caesium lead bromide in Pm-3m, using the CsPbI3 cell parameters by PBEsol+D3(BJ) → computed smallest direct gap 1.919 eV
BST 50/50 in I4mm, biaxially strained by +2.4% in the (001) plane by GLLB-SC → computed smallest direct gap 3.661 eV [observed: BaSrTi2O6 (alloy, Pm-3m): smallest direct gap 3.96 eV (film, optical transmittance)]
YGa2AlP4 in Pm by HSE06@PBE → computed smallest direct gap 1.857 eV
MgCdZn2S4 in P3m1, -1.5% uniaxial strain along [11-20] by GGA-PBE → computed smallest direct gap 1.549 eV
Mg2CdZnO4 in R-3m by r²SCAN0 → computed smallest direct gap 4.549 eV
Ba2AgSb in Fm-3m by GGA-PBE (remark: doubtful: the k-points may have missed a band edge, or a crossing of bands) → computed smallest direct gap 0.595 eV
CuAu-ordered AlInAs2 in P-4m2, +1.6% uniaxial strain along [110], other dimensions held by GGA-PBE → computed smallest direct gap 0.584 eV
aluminium nitride in P-6m2 by GW (G0W0 from PBE) → computed smallest direct gap 2.525 eV [observed: AlN (F-43m): smallest direct gap 5.93 eV (film, spectroscopic ellipsometry)]